First-principles data

[DFT (PBEsol)] Sr3GeS (P3m1), +3% biaxial strain in the (0001) plane: volume = 37 Å³/atom
[rev-vdW-DF2] Ag2TaNbS6 (Pmc21): volume = 22 Å³/atom
[DFT-LDA] B2 PtTi (No. 221): volume = 15 Å³/atom; vs experiment: volume 16.26 Å³/atom (diffraction)
[DFT (r2SCAN)] monoclinic C2GeSi3 (No. 8), +1.5% (001) biaxial strain: volume = 13 Å³/atom